DFT results

Q: What does GGA-PBEsol give for GeSi2 (space group P-3m1) (+1.5% biaxial strain in the (0001) plane)?
A: The cell volume per atom is 21 Å3/atom.

Q: What does GGA-PBEsol give for tetragonal Ga2S2Te (space group I4_1md, No. 109)?
A: The C33 is 52.10 GPa, the C44 is 21.59 GPa, the Hill-averaged Poisson ratio is 0.210, the longitudinal sound speed in the polycrystalline material is 3.527 km/s, the speed of sound (shear waves, polycrystal) is 2.138 km/s and the θD from elastic constants is 240.2 K.

Task: estimate the r²SCAN result for tetragonal BeSiBi2 (space group I-42d, No. 122).
Answer: ρ 6.934 g cm⁻³, mean nearest-neighbour (NN) spacing 2.566 angstrom, unit-cell parameter a 6.009 angstrom, lattice parameter c 12.07 angstrom and average nearest-neighbor distance around Bi (CN = 4) 2.609 angstrom

Q: What does GGA-PBEsol give for orthorhombic Li3RhO4 (space group Cmmm, No. 65) (+2% equibiaxial strain in (010))?
A: The cell volume per atom is 9 Å3/atom.

Task: estimate the SevenNet-l3i5 (machine-learned potential) result for tetragonal TaRhNi2 (space group P4/mmm, No. 123).
Answer: modulus of rigidity (Hill average) 65.62 GPa, Young's modulus (Voigt–Reuss–Hill average) 180.3 GPa, C11 329.4 GPa, C12 209.3 GPa, C13 196.7 GPa and C33 289.3 GPa

Task: estimate the DFT-LDA result for orthorhombic Rb2AgBi (space group Cmcm, No. 63) (remark: doubtful: it includes the strain energy of another functional's geometry).
Answer: E_form -0.3 eV per atom

Q: What does r2SCAN+D3(BJ) give for trigonal TiMoS2Te2 (space group P3m1, No. 156) (applied [11-20]–[0001] shear of +4.5%)?
A: The frequency of the lowest Γ-point optical mode (negative values denote imaginary frequencies) is 20.15 1/cm.

Q: What does PET-MAD-S 1.6 (machine-learned potential) give for orthorhombic Li4CuNF2 (space group Immm, No. 71)?
A: The E_form is -1.6 eV per atom.

Task: estimate the r2SCAN+D4 result for tetragonal InGa4P5 (space group I-4m2, No. 119).
Answer: frequency of the lowest Γ-point optical mode (negative values denote imaginary frequencies) 65.46 1/cm, average ε∞ 9.424 and direction-averaged n(0) 3.070

Task: estimate the r2SCAN+D3(BJ) result for monoclinic SnPt3S8 (space group C2/m, No. 12) (remark: without LO-TO splitting).
Answer: top zone-centre optical mode 356 1/cm

Task: estimate the PET-MAD-S 1.6 (machine-learned potential) result for trigonal ScAuS2 (space group P3m1, No. 156).
Answer: frequency of the lowest Γ-point optical mode (negative values denote imaginary frequencies) -72.99 1/cm

Q: What does HSE give for tetragonal Si3GeO8 (space group P-4, No. 81) (remark: doubtful: it includes the strain energy of another functional's geometry)?
A: The excess enthalpy over a mechanical mixture of I-42d SiO2 and I-42d GeO2 is 9.388 meV/atom.

Q: What does vdW-DF3-opt2 give for cubic LiZrPtIn (space group F-43m, No. 216) (+2% (001) biaxial strain, out-of-plane dimension fixed)?
A: The strain energy Es is 10.99 meV/atom and the direction-averaged in-plane stress σip (positive for tension) is 4.990 GPa.

Task: estimate the r²SCAN result for tetragonal W2GeP (space group P4mm, No. 99).
Answer: ρ 13.47 g cm⁻³, mean nearest-neighbour (NN) spacing 2.532 angstrom, unit-cell parameter a 3.191 angstrom, lattice parameter c 5.708 angstrom and average of the 9 shortest interatomic distances from the Ge site 2.662 angstrom

Q: What does HSE give for trigonal Y3C2 (space group P-3m1, No. 164)?
A: The computed band gap is 0.0 eV.

Task: estimate the BLYP result for tetragonal SrLa2O2F4 (space group I4/mmm, No. 139).
Answer: electron effective mass 0.93 m_e

Task: estimate the GGA-PBEsol result for monoclinic Si2SeS3 (space group C2, No. 5).
Answer: hole eff. mass (directional harmonic avg.) 1.069 m_e, modulus of rigidity (Hill average) 18.24 GPa, Young's modulus (Voigt–Reuss–Hill average) 44.31 GPa, Γ-point frequency of the computational cell's topmost phonon branch 533.1 1/cm, excess enthalpy over a mechanical mixture of I-42d SiS2 and I-42d SiSe2 4.942 meV/atom and Hill-averaged Poisson ratio 0.214

Q: What does HSE give for monoclinic YScGe2O7 (space group C2, No. 5) (-2.4% equibiaxial strain in (001))?
A: The computed minimum direct band gap is 6.149 eV, the strain energy Es is 9.920 meV/atom and the direction-averaged in-plane stress σip (positive for tension) is -5.135 GPa.

Task: estimate the PET-OMat-S (machine-learned potential) result for rhombohedral Ag2InSnSb2 (space group R3m, No. 160).
Answer: B0 51 GPa

Task: estimate the r²SCAN result for monoclinic MgCd2HgS4 (space group Pm, No. 6) ([001] axis strained uniaxially by -2.4%).
Answer: longest Mg bond length in the first coordination shell 2.466 angstrom and mean strain normal to the load axis 0.851 %

Q: What does MS2 give for CaO (calcia)?
A: The cell volume per atom is 14 Å3/atom.
In the lab, it shows a volume of 13.97 Å³/atom (293 K, diffraction).

Task: estimate the MACE-MPA-0 (machine-learned potential) result for orthorhombic LaNi2BiC (space group Cmcm, No. 63).
Answer: frequency of the lowest Γ-point optical mode (negative values denote imaginary frequencies) 42.25 1/cm

Q: What does TASK give for monoclinic MoGaOCl4 (space group C2, No. 5)?
A: The largest local magnetic moment (spin contribution) is 0.971 μ_B.

Q: What does SevenNet-0 (machine-learned potential) give for tetragonal Rh2NiZn4 (space group I4/mmm, No. 139)?
A: The E_form is -0.3 eV per atom.